[DFT (LDA)] monoclinic Cd₆S₃Se₂Te (Cm): d_min(Cd–first shell) = 2.489 Å, longest Cd–neighbour distance in the first coordination sphere = 2.752 Å
[PET-OMat-S+D3(BJ) (machine-learned potential)] zinc-blende indium phosphide: volume per atom = 25.6 Å³ per atom; vs experiment: volume 25.41 Å³/atom (diffraction)